Ga2AlP3 (P3m1), +1.2% biaxial strain in the (0001) plane by GFN1-xTB (tight binding) (remark: without LO-TO splitting) -> highest Γ-point phonon frequency 399 cm⁻¹
TiO2 (No. 122), keeping the SnO2 lattice by r2SCAN+D3(BJ)-ATM (remark: without LO-TO splitting) -> highest Γ-point phonon frequency 986 cm⁻¹ [measured: unstrained TiO2 (rutile, P42/mnm): highest zone-centre phonon 826 cm⁻¹ (Raman-active B2g mode)]
Sr2ZrSnO6 (No. 25) by rigid-ion Morse (force field) (remark: doubtful; without LO-TO splitting) -> highest Γ-point phonon frequency 918 cm⁻¹
zinc-blende GaP (F-43m) by PW91 (remark: without LO-TO splitting) -> highest Γ-point phonon frequency 344 cm⁻¹ [measured: highest zone-centre phonon 364.8 cm⁻¹ (far-infrared ellipsometry)]
LiInO2 (No. 65) by DFT-PBE (remark: doubtful; without LO-TO splitting) -> highest Γ-point phonon frequency 543 cm⁻¹
GePb4C4Sn (No. 44) by MACE-MPA-0 (machine-learned potential) (remark: without LO-TO splitting) -> highest Γ-point phonon frequency 428 cm⁻¹
BiOBr (Pnma) by r2SCAN+D3(BJ) (remark: without LO-TO splitting) -> highest Γ-point phonon frequency 496 cm⁻¹
Ge4ScBi3Te10 (No. 6) by PET-MAD-S 1.6 (machine-learned potential) (remark: without LO-TO splitting) -> highest Γ-point phonon frequency 207 cm⁻¹
L10 NiMn by DFT-PBE (remark: without LO-TO splitting) -> highest Γ-point phonon frequency 247 cm⁻¹
SnGeSi2O8 (No. 10) by SevenNet-l3i5 (machine-learned potential) (remark: without LO-TO splitting) -> highest Γ-point phonon frequency 881 cm⁻¹
TiAg3 (No. 221) by EAM (force field) (remark: without LO-TO splitting) -> highest Γ-point phonon frequency 222 cm⁻¹
TiW5N6 (P-31m) by DFT-PBE (remark: without LO-TO splitting) -> highest Γ-point phonon frequency 608 cm⁻¹
WReS3Te (No. 11) by rVV10 (remark: without LO-TO splitting) -> highest Γ-point phonon frequency 384 cm⁻¹
InBAsSb (No. 6) by PET-MAD-S 1.6 (machine-learned potential) (remark: without LO-TO splitting) -> highest Γ-point phonon frequency 542 cm⁻¹
Zn2CdO3 (No. 36), (001) plane strained biaxially by +2% by PET-OMat-S+D3(BJ) (machine-learned potential) (remark: without LO-TO splitting) -> highest Γ-point phonon frequency 503 cm⁻¹
epsilon-FeSi (No. 198) by SevenNet-0 (machine-learned potential) (remark: without LO-TO splitting) -> highest Γ-point phonon frequency 398 cm⁻¹ [measured: highest zone-centre phonon 454 cm⁻¹ (cubic B20, single crystal, 4 K, far-infrared reflectivity)]
In2TeSe (R3m) by PET-OMAD-S+D3(BJ) (machine-learned potential) (remark: without LO-TO splitting) -> highest Γ-point phonon frequency 214 cm⁻¹
fluorite-type NiSi2 by DFT-PBE (remark: without LO-TO splitting) -> highest Γ-point phonon frequency 313 cm⁻¹
CoPt2Cu (P-6m2) by PET-OMat-S (machine-learned potential) (remark: without LO-TO splitting) -> highest Γ-point phonon frequency 239 cm⁻¹
TiSiC2 (R3m) by DFT (r2SCAN) (remark: without LO-TO splitting) -> highest Γ-point phonon frequency 767 cm⁻¹
4H-Ge, [1-100]–[11-20] shear strain: +5.4% by DFT (r2SCAN) (remark: without LO-TO splitting) -> highest Γ-point phonon frequency 299 cm⁻¹ [measured: unstrained Ge (diamond, Fd-3m): highest zone-centre phonon 300.7 cm⁻¹ (single crystal, 298 K, Raman scattering)]
ZrVN2 (No. 123) by SevenNet-0 (machine-learned potential) (remark: without LO-TO splitting) -> highest Γ-point phonon frequency 462 cm⁻¹
Hf2CSi (No. 166) by PET-OMAD-S (machine-learned potential) (remark: without LO-TO splitting) -> highest Γ-point phonon frequency 590 cm⁻¹
ordered Mg0.5Zn0.5O (No. 156), (0001) plane strained biaxially by +3% by DFT-PBEsol (remark: without LO-TO splitting) -> highest Γ-point phonon frequency 513 cm⁻¹
Ga (No. 64), (001) plane strained biaxially by -1.5% by DFT-PBEsol (remark: without LO-TO splitting) -> highest Γ-point phonon frequency 246 cm⁻¹ [measured: unstrained Ga (Cmce): highest zone-centre phonon 246 cm⁻¹ (Raman scattering)]
MoSnSi (No. 153), (0001) plane strained biaxially by -1% by r2SCAN+D3(BJ) (remark: without LO-TO splitting) -> highest Γ-point phonon frequency 345 cm⁻¹
MgPbZn3S5 (No. 160) by PET-MAD-S 1.6 (machine-learned potential) (remark: without LO-TO splitting) -> highest Γ-point phonon frequency 376 cm⁻¹
ordered Ta0.5Nb0.5P (No. 44), (010) plane strained biaxially by -3% by DFT-PBEsol (remark: without LO-TO splitting) -> highest Γ-point phonon frequency 419 cm⁻¹
InAlO3 (R3m), -0.8% uniaxial strain along [0001] by DFT-PBE (remark: without LO-TO splitting) -> highest Γ-point phonon frequency 639 cm⁻¹
SiTi (No. 225), (001) plane strained biaxially by -0.5% by DFT-PBEsol (remark: without LO-TO splitting) -> highest Γ-point phonon frequency 418 cm⁻¹
HfNiGe (No. 216), (001) plane strained biaxially by -1% by DFT-PBEsol (remark: without LO-TO splitting) -> highest Γ-point phonon frequency 256 cm⁻¹
anti-NiAs-type NbN by DFT-PBE (remark: without LO-TO splitting) -> highest Γ-point phonon frequency 639 cm⁻¹